DFT results

As measured, Ag2O (Pn-3m) has a band gap of 1.46 eV. When cuprite-type argentous oxide is calculated with PBE (remark: doubtful: so small a gap may close between the k-points), the computed Eg is 0.05 eV.

When RuO4 [C2/c] (-1.5% biaxial strain in the (100) plane) is calculated with HSEsol, the computed Eg is 3.44 eV.

We ran PBEsol on MgInAlO4 [R3m] (at 1.5 GPa) and found that its computed Eg is 2.43 eV.

Experiment gives C (phase not stated) a band gap of 5.47 eV (300 K). We ran HSE06 on carbon (C) [Ia3̄, No. 206] and found that its computed Eg is 3.55 eV.

In the lab, unstrained BAs (zincblende, F-43m) shows a band gap of 1.82 eV. We ran rev-vdW-DF2 on BAs [P63/mmc] (+3% uniaxial strain along [11-20]) and found that its computed Eg is 0.00 eV.

In experiments on unstrained Se0.5Te0.5 (alloy, P3121), the optical gap is 0.75 eV (approximate, nominal composition, optical absorption). When TeSe [P4/mmm, No. 123] (ε = -2.25% along [110], all other strain components zero) is calculated with PBEsol, the computed Eg is 0.00 eV.

Experiment gives unstrained SrTiO3 (cubic perovskite, Pm-3m) a band gap of 3.2 eV. When cubic strontium titanium oxide [Pm3̄m, No. 221] (-0.8% isotropic strain within the (001) plane) is calculated with GW (G0W0@PBE), the computed Eg is 3.39 eV.

We ran HSE06 on a sheet of GaSbSe3 (remark: doubtful: the step to a band edge, which was taken from another method's bands, may not hold here) and found that its computed Eg is 0.86 eV.

We ran LDA on ordered Zr₀.₅Ti₀.₅N [P3m1, No. 156] (+0.5% isotropic strain within the (0001) plane) and found that its computed Eg is 0.00 eV.

We ran HSE06@PBE on WMoSe2Te2 [P-6m2] (+0.75% uniaxial strain along [1-100]) and found that its computed Eg is 1.13 eV.

We ran PBE on ordered Sc₀.₅In₀.₅N [R3̄m, No. 166] and found that its computed Eg is 1.90 eV.

When trilithium arsenide (Li₃As) [P6₃/mmc, No. 194] is calculated with GW (G0W0@PBE), the computed Eg is 1.28 eV.

We ran PBEsol+U on Zr₂SnHfO₈ [I4̄2m, No. 121] and found that its computed Eg is 3.56 eV.

When Sn₂GeSiO₈ [C2, No. 5] (ε = +3% along [100], all other strain components zero) is calculated with HSE06@PBE, the computed Eg is 4.46 eV.

When ordered Zn₀.₂₅Cd₀.₇₅S [Pm, No. 6] (ordered P1 structure with 42% unlike-atom pairs) is calculated with HSE06, the computed Eg is 2.35 eV.

When PbCdSe₂ [P3m1, No. 156] is calculated with HSE06@PBE, the computed Eg is 1.54 eV.

When K₂AgInCl₆ [Fm3̄m, No. 225] is calculated with revPBE+D3, the computed Eg is 1.06 eV.

When L12 PdAu₃ (uniaxially strained by -1.5% along [001]) is calculated with TPSS, the computed Eg is 0.00 eV.

When KLaTi₂O₆ [P4/mmm, No. 123] is calculated with r2SCANh, the computed Eg is 3.05 eV.

We ran PBE0 on monoclinic silver orthovanadate (+3% isotropic strain within the (001) plane) and found that its computed Eg is 2.85 eV.

We ran HSE06 on InCuGa₂O₄ [P6̄m2, No. 187] (+1.6% isotropic strain within the (101̄0) plane) and found that its computed Eg is 0.00 eV.

We ran PBE on Ta₂CN [Cm, No. 8] and found that its computed Eg is 0.00 eV.

When Hf3N2O3 [Cmcm] (-0.75% uniaxial strain along [100]) is calculated with PBEsol, the computed Eg is 3.23 eV.

When cubic lead titanium oxide [Pm3̄m, No. 221] is calculated with HSE06, the computed Eg is 2.52 eV.

In the lab, unstrained ZrN (NaCl type, Fm-3m) shows a band gap of 0 eV (a metal, no gap). We ran r2SCAN+rVV10 on ZrN [P63/mmc] (on the lattice of TaN) and found that its computed Eg is 0.00 eV.

We ran PBE on TiCo2Hg [Fm-3m] and found that its computed Eg is 0.00 eV.

When AuCuSn₂ [P3̄m1, No. 164] (uniaxially strained by -2.4% along [0001]) is calculated with TPSS, the computed Eg is 0.00 eV.

Experiment gives unstrained MgF2 (P42/mnm) a band gap of 12.4 eV (reflectance). When rutile MgF2 [P42/mnm] (-1% biaxial strain in the (001) plane) is calculated with LDA, the computed Eg is 6.81 eV.

In the lab, unstrained Cd0.5Zn0.5Se (alloy, F-43m) shows a band gap of 2.1 eV (experimental value quoted from Adachi's 2009 compilation). We ran TASK on ordered Cd₀.₅Zn₀.₅Se [R3m, No. 160] (with the lattice vectors of MgZnSe₂) and found that its computed Eg is 2.28 eV.

When Ba₂ZrPbO₆ [P4/mmm, No. 123] is calculated with PBE, the computed Eg is 0.58 eV.

We ran B3PW91 on ordered Sn₀.₁₂₅Si₀.₃₇₅Ge₀.₅ [P4̄3m, No. 215] and found that its computed Eg is 1.47 eV.

When Sn₃SiGe₂N₆ [C2/m, No. 12] is calculated with r2SCAN, the computed Eg is 0.00 eV.